{"compound": "ZrCl₄", "space_group": "P2/c", "method": "PBE+D3(BJ)", "one-third of the trace of the high-frequency dielectric tensor": 3.372}
{"compound": "Ge₅Si", "space_group": "P3m1", "system": "Ga replacing Ge (site 7 of 10), Ga doping level: 2.5%", "method": "HSE06 hybrid DFT", "computed largest gap near EF [eV]": 0.413, "computed energy of the lowest unoccupied state relative to the highest occupied state [eV]": 0.000}
{"compound": "IrRhAl₂", "space_group": "P4/mmm", "system": "neutral Ir vacancy, simulation box of 32 atoms", "method": "r2SCAN meta-GGA", "density of states within about 0.4 eV of the Fermi energy [states/eV per atom]": 0.231}
{"compound": "calcite-type CrBO₃", "method": "r2SCAN meta-GGA", "largest single-site spin moment (m_max) [μB]": 2.475}
{"compound": "SiO₂", "space_group": "C222₁", "system": "(1 1 0) slab, 12.9 Å thick film", "method": "DFT (PBEsol)", "conduction band minimum below the vacuum level [eV]": 4.44, "lab value": "SiO2 (amorphous): electron affinity = 0.9 eV (298 K)"}
{"compound": "ScTaInC", "space_group": "P6̄m2", "system": "Pb replacing In (next to 6 In and 6 Sc), Pb doping level: 25%", "method": "RPBE", "density of states within about 0.4 eV of the Fermi energy [states/eV per atom]": 0.334}
{"compound": "CrMnSb₂", "space_group": "Pnnm", "system": "vanadium replacing Cr, V doping level: 25%", "method": "BLYP", "density of states within about 0.4 eV of the Fermi energy [states/eV per atom]": 0.697, "M_tot per cell [μB]": 20.64, "largest single-site spin moment (m_max) [μB]": 2.893}
{"compound": "GeBi2Te4", "system": "neutral Ge vacancy in a sheet, 28-atom cell", "method": "DFT (PBEsol)", "remark": "doubtful", "M_tot per cell [μB]": 0.212, "largest single-site spin moment (m_max) [μB]": 0.024}
{"compound": "HgZnTe₂", "space_group": "R3m", "system": "Sb replacing Zn, substituted fraction x = 1/7", "method": "r2SCAN meta-GGA", "lattice parameter along the a axis [Å]": 4.562, "unit-cell edge length c [Å]": 22.03, "average of the 4 shortest interatomic distances from the doping site [Å]": 2.999, "relative variation of the volume per atom [%]": 3.727}
{"compound": "Pb₃SnO₄", "space_group": "Pm", "system": "isolated sheet, 2-layer slab", "method": "PBE+D3(BJ)", "remark": "doubtful", "conduction band minimum below the vacuum level [eV]": 3.31}
{"compound": "chalcopyrite AgAlS₂", "method": "HSE06@PBE", "computed largest gap near EF [eV]": 3.161, "computed energy of the lowest unoccupied state relative to the highest occupied state [eV]": 3.161, "lab value": "band gap = 3.13 eV (single crystal, room-temperature gap)"}
{"compound": "rock salt ScP", "space_group": "Fm3̄m", "method": "PW91", "remark": "doubtful", "density of states within about 0.4 eV of the Fermi energy [states/eV per atom]": 0.134}
{"compound": "HfSnSi₂O₈", "space_group": "I4̄m2", "method": "DFT-LDA", "remark": "doubtful: it includes the strain energy of another functional's geometry", "formation enthalpy [eV atom⁻¹]": -3.03}
{"compound": "Ni₃Al₂Sb₂", "space_group": "Cm", "system": "(0 1 0) slab, 7.9 Å thick film", "method": "r2SCAN meta-GGA", "density of states within about 0.2 eV of the Fermi energy [states/eV per atom]": 0.427}
{"compound": "Mn3Co3Ge2", "space_group": "Amm2", "method": "DFT (PBE)", "formation enthalpy [eV atom⁻¹]": -0.07}
{"compound": "InTe", "space_group": "R3m", "method": "PBE0@PBE", "computed energy gap [eV]": 1.17, "lab value": "InTe (I4/mcm): band gap = 0.22 eV (polycrystal, optical absorption)"}
{"compound": "Cd₂Zn₃Se₄Te", "space_group": "Imm2", "system": "(1 0 0) slab, 6.3 Å thick film", "method": "DFT-LDA", "conduction band minimum below the vacuum level [eV]": 4.17}
{"compound": "In₂GaNAs₂", "space_group": "Imm2", "system": "(1 0 0) slab, 7.8 Å thick film", "method": "r2SCAN meta-GGA", "E_vac − E_VBM [eV]": 5.15}
{"compound": "NaLiCu2Hf4Se10", "space_group": "Amm2", "method": "revPBE", "remark": "doubtful: it includes the strain energy of another functional's geometry", "formation energy referenced to the Cmcm phases of NaCuHf₂Se₅ and LiCuHf₂Se₅ [meV atom⁻¹]": -0.386}
{"compound": "ScBiAlGaO₆", "space_group": "R3", "method": "B3LYP", "remark": "doubtful: it includes the strain energy of another functional's geometry", "formation energy referenced to the R3 phases of ScBiAl₂O₆ and ScBiGa₂O₆ [meV atom⁻¹]": 9.302}
{"compound": "CoAuSi₂", "space_group": "Pmn2₁", "method": "DFT-LDA", "remark": "doubtful: the average over energy may be far from the value at the Fermi level itself, and can even change the other way", "density of states within about 0.4 eV of the Fermi energy [states/eV per atom]": 0.362}
{"compound": "GaAl₂P₃", "space_group": "Imm2", "system": "(0 1 0) slab, 17.4 Å thick film", "method": "DFT (PBEsol)", "conduction band minimum below the vacuum level [eV]": 4.50}
{"compound": "In₄Al₃GaP₈", "space_group": "P3m1", "method": "DFT (PBEsol)", "atomic volume [Å³ per atom]": 22.7}
{"compound": "InGaAsSb", "space_group": "Pmm2", "system": "Zn substituting for Ga, under -2.4% of biaxial strain in the (100) plane ({100} on the underlying tetragonal axes), 25% Zn", "method": "PBE+D3(BJ)", "computed energy of the lowest unoccupied state relative to the highest occupied state [eV]": 0.000}